First-principles data

[DFT (PBEsol)] CsCl-type TlI (space group Pm-3m): cell volume per atom = 35.4 Å³/atom [experiment: volume = 36.99 Å³/atom (diffraction)]